DFT results

Q: What does LAK give for tetragonal Ba$_2$TiNbO$_6$ (space group P4/mmm, No. 123)?
A: The density of states within about 0.2 eV of the Fermi level is 0.227 states/eV per atom.

Q: What does PBE+D3(BJ) give for trigonal InGa$_2$As$_2$Sb (space group P3m1, No. 156) (remark: doubtful: it includes the strain energy of another functional's geometry)?
A: The formation energy is -0.17 eV/atom.

Task: estimate the GGA-PBEsol result for cubic ordered Cd$_{0.25}$Zn$_{0.75}$O (space group P-43m, No. 215).
Answer: volume 12.8 Å³/atom

Task: estimate the PBEsol+D3(BJ) result for H2SeO3 (space group P1).
Answer: electron effective mass 1.03 m_e

Q: What does GGA-PBEsol give for hexagonal FeCo$_9$ (space group P-6m2, No. 187)?
A: The density of states within about 0.2 eV of the Fermi level is 0.946 states/eV per atom, the spin polarisation near the Fermi level is -58.88 % and the largest spin moment on one atom is 2.321 μB.

Task: estimate the r2SCAN+rVV10 result for trigonal Ga$_4$N$_3$Sb (space group P3m1, No. 156) (at 2 GPa).
Answer: density of states within about 0.2 eV of the Fermi level 0.133 states/eV per atom

Q: What does vdW-DF-C09 give for orthorhombic MnHg$_2$Ge$_2$ (space group Fmmm, No. 69) (remark: not the ground state)?
A: The formation energy is 0.02 eV/atom.

Q: What does optB88-vdW give for InAuTe (space group P63/mmc)?
A: The volume is 29.7 Å³/atom.

Q: What does PET-MAD-S 1.6 (machine-learned potential) give for orthorhombic ordered CsCl$_{0.25}$Br$_{0.75}$ (space group Cmmm, No. 65) (-1% biaxial strain in the (001) plane)?
A: The volume is 38.5 Å³/atom.

Q: What does PET-OMat-S (machine-learned potential) give for TaW2Mo (space group F-43m)?
A: The longitudinal speed of sound in a polycrystal is 4.963 km/s, the transverse speed of sound in a polycrystal is 2.547 km/s and the elastic Debye temperature is 333.9 K.

Task: estimate the GGA-PBEsol result for NiAs-type molybdenum mononitride (+2.25% uniaxial strain along [0001]).
Answer: mean transverse strain -0.570 %

Q: What does MACE-MPA-0 (machine-learned potential) give for tetragonal MgAg$_2$SiS$_4$ (space group I-4, No. 82)?
A: The volume is 22.2 Å³/atom.

Task: estimate the r2SCAN+rVV10 result for hexagonal Mo$_3$SnSe$_8$ (space group P-6m2, No. 187).
Answer: volume 21.9 Å³/atom

Task: estimate the GGA-PBE result for tetragonal IrAgCuAl$_9$ (space group P4mm, No. 99) (+2.25% biaxial strain in the (001) plane, other dimensions held) (remark: doubtful).
Answer: energy relative to the unstrained cell 10.93 meV/atom

Task: estimate the GFN1-xTB (tight binding) result for AlB3N3P (space group Cm) (+2% biaxial strain in the (001) plane).
Answer: energy relative to the unstrained cell 7.602 meV/atom and mean in-plane stress, positive in tension 5.731 GPa

Q: What does LDA give for hexagonal thallium(I) iodide (space group P6$_3$/mmc, No. 194)?
A: The energy relative to the Cmcm structure is 102.7 meV/atom.

Q: What does PET-OMat-S (machine-learned potential) give for trigonal ordered Ga$_{0.5}$Al$_{0.5}$N (space group P3m1, No. 156) (-1.5% biaxial strain in the (0001) plane)?
A: The volume is 10.9 Å³/atom.

Task: estimate the GGA-PBE result for hexagonal Nb$_3$Te$_4$ (space group P6$_3$/m, No. 176) (+0.5% biaxial strain in the (0001) plane).
Answer: lattice constant a 10.85 Å, lattice constant c 3.622 Å, density 7.105 g/cm³, mean distance to the nearest neighbour 2.803 Å, shortest distance from Te to its first shell of neighbours 2.786 Å and longest distance from Te to its first shell of neighbours 3.006 Å
Experiment gives unstrained Nb3Te4 (P63/m) a = 10.671, c = 3.647 Å (diffraction).

Q: What does WC give for cubic LaZn (space group Pm-3m, No. 221)?
A: The density of states within about 0.2 eV of the Fermi level is 1.003 states/eV per atom, the mean Fermi velocity is 4.439 10⁵ m/s, the Drude plasma energy (mean over directions) is 5.113 eV and the resistivity times mean free path, ρλ (mean over directions) is 10.63 10⁻¹⁶ Ω m².

Task: estimate the r²SCAN result for orthorhombic calcium orthostannate (space group Pbam, No. 55).
Answer: volume 13.1 Å³/atom
Measurements on it find a volume of 13.02 Å³/atom (diffraction).

Task: estimate the WC result for rhombohedral zinc germanium nitride (space group R3m, No. 160) (+0.8% biaxial strain in the (0001) plane).
Answer: calculated band gap 0.00 eV
As measured, unstrained ZnGeN2 (Pna21) has a band gap of 3.4 eV (direct).

Task: estimate the PBE+D3 result for K2TeOF4 (space group Cmcm) (at 3 GPa).
Answer: electron effective mass 2.31 m_e

Task: estimate the GGA-PBE result for zinc-blende boron nitride (-1.5% biaxial strain in the (111) plane).
Answer: energy relative to the unstrained cell 9.248 meV/atom and mean in-plane stress, positive in tension -16.58 GPa

Q: What does r²SCAN give for trigonal TiTaAlC (space group P-3m1, No. 164)?
A: The volume is 14.1 Å³/atom.

Task: estimate the PW91 result for Cs2SnClI5 (space group I4mm) (at 2 GPa).
Answer: calculated band gap 0.00 eV

Q: What does GGA-PBE give for tetragonal PdNiAuZn (space group P4$_2$22, No. 93) (remark: doubtful: it includes the strain energy of another functional's geometry)?
A: The energy relative to the F-43m order is 7.929 meV/atom.

Q: What does rVV10 give for hexagonal WReTe$_4$ (space group P-6m2, No. 187) (at 0.5 GPa)?
A: The volume is 26.5 Å³/atom.

Task: estimate the PET-OMat-S (machine-learned potential) result for hexagonal RbTlTe$_2$ (space group P6$_3$/mmc, No. 194).
Answer: formation energy -0.38 eV/atom

Task: estimate the PET-OMat-S (machine-learned potential) result for Ti2FeSeS2 (space group C2).
Answer: formation energy -0.89 eV/atom

Task: estimate the PET-MAD-S 1.6 (machine-learned potential) result for rhombohedral strontium nitride fluoride (space group R-3m, No. 166).
Answer: shear modulus (Hill average) 41.44 GPa, Young's modulus (Hill average) 100.2 GPa, elastic constant C11 121.6 GPa, elastic constant C12 32.41 GPa, elastic constant C13 25.45 GPa and elastic constant C33 107.4 GPa

Task: estimate the HSE06@PBE result for InGa7P5As3 (space group Cm) (+2% uniaxial strain along [010], other dimensions held) (remark: doubtful: the k-mesh, or the interpolation on it, may be too coarse).
Answer: calculated smallest direct gap 1.348 eV

Task: estimate the GFN1-xTB (tight binding) result for GaAlAs2 (space group Cm) (P3m1 order).
Answer: energy relative to the Pmn21 order 1.089 meV/atom